Relaxed structures from a DFT study of interstitial Fe in AlN (P63mc)

They can include metastable forms and reference structures, such as a clean host or a free molecule. Learned potentials proposed many of the starting structures, and made any amorphous part.

A periodic cell (Al32FeN32, charge -2, net moment 2 μB), relaxed in DD-RSH-CAM with forces of up to 0.16 eV/Å left:
65
Lattice="7.7677 2.6908 -4.9791 -1.5535 8.0724 -4.9791 7.7677 2.6908 4.9791" pbc="T T T"
Fe 6.344 10.688 -8.378
N 4.575 9.726 -7.873
N 7.902 9.793 -7.943
Al 3.053 8.931 -7.421
Al 6.168 8.808 -7.327
N 7.764 6.22 -5.568
N 4.611 6.306 -5.575
N 10.924 11.693 -5.568
N 6.232 8.907 -5.483
N 9.364 8.945 -5.536
N 3.07 8.953 -5.529
Al 7.707 4.278 -4.962
Al 6.22 7.096 -4.967
Al 9.301 7.14 -4.973
Al 3.061 7.184 -4.954
Al 7.797 9.85 -5.006
Al 4.644 9.852 -5.042
Al 10.896 9.902 -4.973
Al 12.578 12.713 -4.962
N 12.366 7.212 -3.151
N 4.659 9.875 -3.157
N 1.565 4.461 -3.059
N 4.641 4.496 -3.103
N 10.926 4.528 -3.074
N 3.135 7.178 -3.059
N 6.212 7.153 -3.108
N 9.316 7.207 -3.078
N 13.971 9.802 -3.074
N 7.769 9.866 -3.117
N 10.845 9.856 -3.078
N 7.848 4.628 -2.895
Al 6.197 8.956 -2.581
Al 3.112 3.569 -2.492
Al 6.183 3.606 -2.481
Al 4.68 6.284 -2.492
Al 10.864 6.313 -2.495
Al 3.153 8.992 -2.48
Al 9.302 8.981 -2.489
Al 12.394 8.962 -2.495
Al 1.615 6.244 -2.445
Al 7.775 6.344 -2.442
Al 9.44 3.707 -2.348
N 13.814 6.375 -0.824
N 6.202 8.861 -0.75
N 1.642 0.962 -0.75
N 3.105 3.592 -0.603
N 6.19 3.602 -0.575
N 4.656 6.279 -0.603
N 7.763 6.319 -0.55
N 10.826 6.309 -0.596
N 9.286 8.989 -0.592
N 9.385 3.605 -0.504
Al 7.772 4.506 -0.063
Al 7.653 9.933 -0.088
Al 3.093 1.801 -0.012
Al 4.63 4.502 -0.027
Al 10.947 4.519 0.012
Al 6.201 7.185 -0.012
Al 9.291 7.212 0.025
Al 12.392 7.197 -0.047
N 7.76 4.483 1.822
N 10.893 4.499 1.871
Al 6.169 3.614 2.354
Al 9.324 3.61 2.398
Al 7.771 6.229 2.499

A periodic cell (Al32FeN32, charge +2, net moment 4 μB), relaxed in HSE06 with forces of up to 0.17 eV/Å left:
65
Lattice="7.7677 2.6908 -4.9791 -1.5535 8.0724 -4.9791 7.7677 2.6908 4.9791" pbc="T T T"
Fe 6.227 10.738 -9.03
N 4.667 9.866 -8.059
N 7.752 9.865 -8.06
Al 6.204 8.865 -7.356
Al 3.1 8.954 -7.445
N 4.702 6.266 -5.553
N 7.769 6.404 -5.607
N 9.307 8.978 -5.561
N 10.774 11.601 -5.604
N 3.109 8.963 -5.549
N 6.2 8.985 -5.508
Al 7.775 4.694 -5.111
Al 12.266 12.447 -5.115
Al 3.159 7.163 -4.975
Al 9.342 7.204 -4.969
Al 10.862 9.836 -4.97
Al 4.667 4.481 -4.95
Al 6.203 7.2 -4.932
Al 4.643 9.877 -4.935
Al 7.769 9.868 -4.94
N 1.56 4.494 -3.087
N 4.643 4.492 -3.059
N 7.764 4.489 -3.087
N 10.88 4.489 -3.076
N 3.1 7.164 -3.087
N 9.33 7.156 -3.078
N 12.434 7.168 -3.051
N 10.898 9.868 -3.078
N 13.977 9.851 -3.075
N 6.217 7.17 -3.045
N 4.654 9.861 -3.029
N 7.784 9.857 -3.034
Al 3.097 3.591 -2.47
Al 1.567 6.269 -2.477
Al 4.651 6.282 -2.47
Al 7.777 6.293 -2.464
Al 10.889 6.274 -2.474
Al 3.085 8.945 -2.522
Al 9.365 8.945 -2.526
Al 6.219 8.965 -2.489
Al 12.436 8.952 -2.474
Al 6.142 3.635 -2.401
Al 9.388 3.641 -2.397
N 1.524 0.882 -0.553
N 3.102 3.586 -0.575
N 10.907 6.249 -0.574
N 4.658 6.282 -0.575
N 7.774 6.278 -0.569
N 9.432 8.906 -0.633
N 6.217 8.993 -0.563
N 6.203 3.595 -0.539
N 9.298 3.591 -0.539
N 14.029 6.258 -0.541
Al 7.938 9.758 -0.148
Al 3.109 1.8 0.015
Al 4.644 4.494 0.033
Al 7.753 4.494 0.045
Al 10.848 4.479 0.04
Al 9.359 7.136 0.004
Al 6.21 7.167 0.014
N 10.881 4.482 1.932
N 7.771 4.49 1.952
Al 6.215 3.587 2.502
Al 9.328 3.583 2.496
Al 7.778 6.308 2.454

A periodic cell (Al32FeN32, charge +3, net moment 1 μB), relaxed in DD-RSH-CAM with forces of up to 0.22 eV/Å left:
65
Lattice="7.7677 2.6908 -4.9791 -1.5535 8.0724 -4.9791 7.7677 2.6908 4.9791" pbc="T T T"
Fe 6.216 10.761 -9.167
N 4.738 9.915 -8.123
N 7.684 9.913 -8.122
Al 3.103 8.956 -7.455
Al 6.209 8.889 -7.374
N 7.768 6.421 -5.605
N 3.113 8.968 -5.562
N 9.293 8.985 -5.578
N 10.75 11.587 -5.605
N 4.716 6.254 -5.546
N 6.196 8.993 -5.518
Al 7.77 4.728 -5.118
Al 12.218 12.432 -5.118
Al 3.176 7.16 -4.981
Al 9.343 7.211 -4.973
Al 10.854 9.828 -4.973
Al 4.669 4.479 -4.926
Al 6.202 7.213 -4.934
Al 4.645 9.877 -4.927
Al 7.761 9.869 -4.934
N 7.763 4.392 -3.143
N 1.554 4.501 -3.093
N 10.874 4.486 -3.071
N 9.331 7.144 -3.081
N 3.092 7.165 -3.093
N 10.906 9.872 -3.081
N 13.979 9.864 -3.071
N 4.645 4.493 -3.045
N 6.219 7.178 -3.032
N 12.447 7.164 -3.034
N 4.653 9.855 -3.012
N 7.787 9.854 -3.019
Al 0.008 3.629 -2.52
Al 3.094 3.594 -2.464
Al 1.561 6.273 -2.493
Al 4.647 6.285 -2.464
Al 7.776 6.287 -2.476
Al 10.897 6.271 -2.468
Al 3.074 8.94 -2.52
Al 9.375 8.937 -2.528
Al 6.222 8.976 -2.478
Al 12.445 8.953 -2.468
Al 6.136 3.632 -2.389
Al 9.387 3.631 -2.395
N 3.095 3.581 -0.57
N 10.922 6.241 -0.567
N 4.659 6.29 -0.57
N 7.771 6.273 -0.583
N 9.458 8.889 -0.64
N 1.474 0.842 -0.495
N 6.202 3.594 -0.533
N 9.29 3.59 -0.539
N 14.077 6.222 -0.488
N 6.221 9.064 -0.495
Al 7.99 9.736 -0.139
Al 3.112 1.8 0.029
Al 4.643 4.493 0.04
Al 10.835 4.475 0.045
Al 9.368 7.122 -0.002
Al 6.21 7.167 0.029
Al 7.75 4.492 0.052
N 10.874 4.477 1.947
N 7.773 4.495 1.967
Al 6.226 3.58 2.504
Al 9.318 3.575 2.502

A periodic cell (Al32FeN32, charge +3, net moment 5 μB), relaxed in DD-RSH-CAM with forces of up to 0.12 eV/Å left:
65
Lattice="7.7677 2.6908 -4.9791 -1.5535 8.0724 -4.9791 7.7677 2.6908 4.9791" pbc="T T T"
Fe 6.215 10.761 -8.966
N 4.703 9.893 -8.094
N 7.721 9.892 -8.091
Al 3.098 8.954 -7.451
Al 6.209 8.844 -7.334
N 4.712 6.261 -5.552
N 7.765 6.407 -5.61
N 3.114 8.964 -5.556
N 9.298 8.982 -5.571
N 10.761 11.596 -5.61
N 6.198 8.988 -5.5
Al 7.772 4.688 -5.192
Al 12.253 12.45 -5.192
Al 3.168 7.156 -4.983
Al 9.339 7.204 -4.975
Al 10.858 9.835 -4.975
Al 4.667 4.48 -4.944
Al 6.203 7.197 -4.925
Al 4.64 9.872 -4.917
Al 7.769 9.864 -4.923
N 7.765 4.432 -3.115
N 1.556 4.499 -3.095
N 4.638 4.497 -3.053
N 10.879 4.493 -3.078
N 9.329 7.144 -3.084
N 3.095 7.164 -3.095
N 10.905 9.873 -3.085
N 13.976 9.856 -3.078
N 6.218 7.171 -3.039
N 12.438 7.169 -3.042
N 4.65 9.853 -3.01
N 7.792 9.851 -3.017
Al 3.09 3.594 -2.468
Al 1.567 6.269 -2.488
Al 4.646 6.288 -2.468
Al 7.775 6.292 -2.472
Al 10.895 6.278 -2.471
Al 3.074 8.937 -2.529
Al 9.38 8.934 -2.532
Al 6.224 8.967 -2.486
Al 12.438 8.951 -2.471
Al 6.098 3.653 -2.353
Al 9.426 3.653 -2.355
N 3.098 3.587 -0.576
N 10.915 6.241 -0.573
N 4.656 6.285 -0.576
N 7.775 6.273 -0.577
N 9.445 8.897 -0.641
N 1.507 0.86 -0.537
N 6.201 3.594 -0.518
N 9.296 3.591 -0.521
N 14.046 6.24 -0.531
N 6.222 9.027 -0.537
Al 7.957 9.756 -0.208
Al 3.11 1.802 0.013
Al 4.635 4.498 0.048
Al 9.368 7.13 -0.004
Al 6.207 7.167 0.013
Al 7.751 4.498 0.062
Al 10.85 4.481 0.054
N 10.88 4.482 1.94
N 7.773 4.499 1.969
Al 7.778 6.321 2.45
Al 6.217 3.585 2.494
Al 9.326 3.579 2.493

A periodic cell (Al32FeN32, charge +2), relaxed in DD-RSH-CAM with forces of up to 0.14 eV/Å left:
65
Lattice="7.7677 2.6908 -4.9791 -1.5535 8.0724 -4.9791 7.7677 2.6908 4.9791" pbc="T T T"
Fe 6.218 10.76 -9.203
N 4.695 9.891 -8.094
N 7.73 9.887 -8.095
Al 3.113 8.964 -7.454
Al 6.21 8.917 -7.403
N 7.768 6.403 -5.6
N 3.111 8.964 -5.556
N 9.301 8.98 -5.569
N 10.766 11.596 -5.6
N 4.711 6.26 -5.547
N 6.197 8.994 -5.532
Al 7.769 4.703 -5.073
Al 12.239 12.445 -5.073
Al 3.168 7.16 -4.978
Al 9.341 7.205 -4.971
Al 10.858 9.832 -4.971
Al 4.671 4.477 -4.935
Al 6.205 7.216 -4.939
Al 4.647 9.877 -4.935
Al 7.76 9.87 -4.943
N 7.762 4.441 -3.115
N 1.558 4.497 -3.087
N 10.872 4.486 -3.071
N 9.329 7.15 -3.078
N 3.098 7.164 -3.087
N 10.9 9.871 -3.077
N 13.979 9.866 -3.071
N 4.649 4.49 -3.048
N 6.219 7.181 -3.036
N 12.444 7.165 -3.039
N 4.655 9.857 -3.024
N 7.783 9.856 -3.032
Al 0.006 3.622 -2.516
Al 3.098 3.591 -2.467
Al 1.552 6.278 -2.488
Al 4.652 6.282 -2.467
Al 7.774 6.275 -2.475
Al 10.892 6.27 -2.47
Al 3.08 8.945 -2.516
Al 9.364 8.943 -2.522
Al 6.222 8.978 -2.465
Al 12.443 8.957 -2.47
Al 6.161 3.617 -2.418
Al 9.364 3.616 -2.424
N 3.101 3.583 -0.571
N 9.291 3.588 -0.553
N 10.915 6.242 -0.568
N 4.66 6.284 -0.57
N 7.773 6.276 -0.576
N 9.441 8.899 -0.633
N 1.5 0.858 -0.511
N 6.205 3.592 -0.548
N 14.048 6.239 -0.507
N 6.22 9.034 -0.511
Al 7.968 9.75 -0.094
Al 3.108 1.795 0.026
Al 4.652 4.488 0.035
Al 7.751 4.489 0.044
Al 10.835 4.47 0.04
Al 9.364 7.129 0.001
Al 6.212 7.172 0.026
N 10.872 4.476 1.943
N 7.772 4.493 1.955
Al 6.226 3.579 2.516
Al 9.316 3.575 2.514

A periodic cell (Al32FeN32, charge +2, net moment 4 μB), relaxed in DD-RSH-CAM with forces of up to 0.20 eV/Å left:
65
Lattice="7.7677 2.6908 -4.9791 -1.5535 8.0724 -4.9791 7.7677 2.6908 4.9791" pbc="T T T"
Fe 6.235 10.764 -9.067
N 4.658 9.868 -8.067
N 7.758 9.88 -8.065
Al 6.202 8.881 -7.375
Al 3.102 8.956 -7.443
N 4.703 6.264 -5.554
N 7.769 6.399 -5.607
N 9.306 8.976 -5.56
N 10.761 11.594 -5.611
N 3.11 8.962 -5.548
N 6.199 8.985 -5.519
Al 7.783 4.694 -5.111
Al 12.235 12.438 -5.103
Al 4.669 4.479 -4.95
Al 3.164 7.16 -4.975
Al 9.341 7.202 -4.971
Al 10.859 9.832 -4.971
Al 6.205 7.201 -4.938
Al 4.646 9.873 -4.934
Al 7.764 9.863 -4.937
N 1.556 4.495 -3.087
N 4.644 4.494 -3.059
N 7.771 4.473 -3.085
N 10.881 4.492 -3.076
N 3.1 7.165 -3.087
N 9.328 7.152 -3.079
N 10.895 9.869 -3.079
N 13.977 9.859 -3.077
N 6.218 7.168 -3.045
N 12.434 7.171 -3.05
N 4.657 9.857 -3.029
N 7.783 9.854 -3.031
Al 3.097 3.594 -2.47
Al 1.566 6.271 -2.476
Al 4.65 6.283 -2.47
Al 7.775 6.286 -2.464
Al 10.891 6.276 -2.474
Al 3.085 8.946 -2.528
Al 9.364 8.941 -2.526
Al 6.219 8.964 -2.477
Al 12.438 8.956 -2.475
Al 6.132 3.627 -2.397
Al 9.406 3.644 -2.374
N 1.534 0.881 -0.561
N 3.102 3.585 -0.575
N 10.906 6.247 -0.574
N 4.659 6.282 -0.574
N 7.771 6.277 -0.57
N 9.438 8.9 -0.635
N 6.201 3.592 -0.538
N 9.3 3.591 -0.529
N 14.024 6.246 -0.539
N 6.213 9.005 -0.548
Al 7.963 9.766 -0.14
Al 3.11 1.799 0.013
Al 4.644 4.492 0.035
Al 7.75 4.491 0.047
Al 10.845 4.48 0.047
Al 9.358 7.133 0.004
Al 6.208 7.173 0.015
N 10.882 4.484 1.934
N 7.769 4.49 1.953
Al 6.214 3.584 2.506
Al 9.329 3.584 2.495
Al 7.773 6.309 2.455
